PET-OMAD-S (machine-learned potential) predicts that PbFI [#129] has a shear modulus (Hill average) of 8.21 GPa, a Young's modulus (Hill average) of 20.73 GPa, an elastic constant C11 of 49.69 GPa, an elastic constant C12 of 14.32 GPa, an elastic constant C13 of 6.08 GPa and an elastic constant C33 of 11.86 GPa.
PET-OMAD-S (machine-learned potential) gives chalcopyrite ZnSnAs2 (remark: without LO-TO splitting) a highest zone-center phonon frequency of 240 cm⁻¹.
In experiments on unstrained CaO (Fm-3m), the highest zone-centre phonon is 311 cm⁻¹. DFT-PBEsol gives rock salt CaO (+3% strain applied along the [001] axis) (remark: without LO-TO splitting) a highest zone-center phonon frequency of 291 cm⁻¹.
DFT-PBEsol predicts that ordered CdSe0.5Te0.5 [#115] (remark: without LO-TO splitting) has a highest zone-center phonon frequency of 169 cm⁻¹.